DFT results

## Ru3 Y2 Zn1 (R-3m)
DFT (r2SCAN) results
volume: 17.8 Å³ per atom

## Mo8 Ti1 (C2/m)
DFT (r2SCAN) results
volume: 15.6 Å³ per atom

## Ag1 Rh1 Y1 (P63/mmc)
DFT (r2SCAN) results
volume: 19.3 Å³ per atom

## MgIn4Bi2 (Cmmm)
r2SCAN+rVV10 results
volume: 28.0 Å³ per atom

## Co3 Ga2 Ti2 (R-3m)
DFT (r2SCAN) results
volume: 13.4 Å³ per atom

## Ga3 La3 Pd1 (C2/m)
DFT (r2SCAN) results
volume: 25.9 Å³ per atom

## Br6 Cs1 Ge1 Sc1 (P312)
r2SCAN+rVV10 results
volume: 38.0 Å³ per atom

## B2 C1 Cu2 Y1 (I4/mmm)
DFT (r2SCAN) results
volume: 11.4 Å³ per atom

## Ca2 Ge1 Rh5 Si2 (P4/mbm)
DFT (r2SCAN) results
volume: 15.8 Å³ per atom

## Ag3 Hf1 Te4 Tl1 (P-43m)
r2SCAN+rVV10 results
volume: 34.4 Å³ per atom

## C14H21NO3 (P21)
r2SCAN+rVV10 results
volume: 8.0 Å³ per atom

## Ca2 Pd3 Sn4 (Cmce)
DFT (r2SCAN) results
volume: 21.9 Å³ per atom

## Au2 In3 Sr1 (C2/m)
DFT (r2SCAN) results
volume: 25.1 Å³ per atom

## Mg24 Tm5 (I-43m)
DFT (r2SCAN) results
volume: 24.0 Å³ per atom
observed: volume 24.27 Å³/atom (diffraction)

## Hf3NiIr2Ga2Al (Amm2)
DFT (r2SCAN) results
volume: 16.3 Å³ per atom

## Au2 Cu8 Ni1 (C2/m)
DFT (r2SCAN) results
volume: 12.5 Å³ per atom

## Cu1 Ge2 Ir1 La1 (I-4m2)
DFT (r2SCAN) results
volume: 18.6 Å³ per atom

## Li1 N2 Pa1 (I41/amd)
DFT (r2SCAN) results
volume: 13.9 Å³ per atom

## TlIBr2 (R-3m)
r2SCAN+rVV10 results
volume: 44.4 Å³ per atom

## Zr4MoAu3 (P4/mmm)
DFT (r2SCAN) results
volume: 19.6 Å³ per atom

## Co1 K1 Se3 Ti1 (P21/m)
DFT (r2SCAN) results
volume: 23.4 Å³ per atom

## Fr2NaCmF6 (Fm-3m)
DFT (r2SCAN) results
volume: 19.9 Å³ per atom

## Tl4Dy3YS8 (R-3m)
r2SCAN+rVV10 results
volume: 25.7 Å³ per atom

## Rb2KMg2H7 (I4/mmm)
DFT (r2SCAN) results
volume: 15.4 Å³ per atom